Computed values

1. Li2BiSbS4 (Pmma), at 1.5 GPa: PBE volume 20.6 Å³/atom
2. InOBr (Pmmn), uniaxial strain ε = +3% along [010]: vdW-DF-cx volume 22.3 Å³/atom
3. LuPdZnAl (F-43m): PBE volume 17.5 Å³/atom
4. cubic ZnTe, +2.4% isotropic strain within the (001) plane: PET-OMat-S (machine-learned potential) volume 30.1 Å³/atom [experimental value: unstrained ZnTe (F-43m): volume 28.22 Å³/atom (diffraction)]
5. zinc-blende CdTe (F-43m): PBEsol volume 34.2 Å³/atom [experimental value: volume 34.01 Å³/atom (diffraction)]
6. CaGaGeH (P3m1), +2% biaxial strain in the (0001) plane: PBE volume 18.4 Å³/atom [experimental value: unstrained CaGaGeH (P3m1): volume 17.90 Å³/atom (diffraction)]
7. zincblende CdS: PBEsol+D3(BJ) volume 24.1 Å³/atom [experimental value: volume 24.81 Å³/atom (diffraction)]
8. B-Ta2O5: r²SCAN volume 12.0 Å³/atom [experimental value: Ta2O5 (Pmmm): volume 12.73 Å³/atom (diffraction)]
9. Zr2SiPb (Pmn21): LDA volume 20.1 Å³/atom
10. TaNb2WRu2 (P4mm), +0.75% isotropic strain within the (110) plane: SevenNet-l3i5 (machine-learned potential) volume 16.6 Å³/atom
11. CdZn2O3 (P3m1): PBE volume 13.8 Å³/atom
12. Hg5S3SeTe (Imm2): LDA volume 27.1 Å³/atom
13. LiCrSnO4 (Imma): PBE+U volume 11.8 Å³/atom
14. Li6CdCl8 (Fm-3m): MACE-MPA-0 (machine-learned potential) volume 19.1 Å³/atom
15. HfO2 (Pca21), uniaxial strain ε = -1% along [100]: PBEsol volume 10.8 Å³/atom [experimental value: unstrained HfO2 (P21/c): volume 11.53 Å³/atom (diffraction)]
16. ScInO3 (R32): PET-OMAD-S (machine-learned potential) volume 12.2 Å³/atom
17. ordered Sn0.5Ge0.5Si2N4 (Pm), +1% isotropic strain within the (001) plane: MACE-MPA-0 (machine-learned potential) volume 12.1 Å³/atom
18. beta-TeO3, 5 GPa: PET-MAD-S 1.6 (machine-learned potential) volume 11.1 Å³/atom [experimental value: TeO3 (R-3c) at ambient pressure: volume 11.35 Å³/atom (diffraction)]
19. CuScO2 (P-6m2), 5 GPa: rigid-ion Morse (force field) volume 10.8 Å³/atom [experimental value: CuScO2 (P63/mmc) at ambient pressure: volume 12.79 Å³/atom (250 K, diffraction)]
20. Sr2ZrSnO6 (I4/m), -0.8% uniaxial strain along [001]: MACE-MPA-0 (machine-learned potential) volume 14.0 Å³/atom
21. TaSiC2 (R3m): PBEsol volume 12.2 Å³/atom
22. Hf2TiVO8 (P2), uniaxial strain ε = -2.4% along [010]: PBEsol volume 12.3 Å³/atom
23. ordered Ga1.5Al0.5O3 (Cm), 5 GPa: PET-OMAD-S+D3(BJ) (machine-learned potential) volume 9.8 Å³/atom
24. AlB3N4 (Imm2): GFN1-xTB (tight binding) (remark: doubtful: it relaxed to a cell whose proportions differ from the given one's by over 8%) volume 11.5 Å³/atom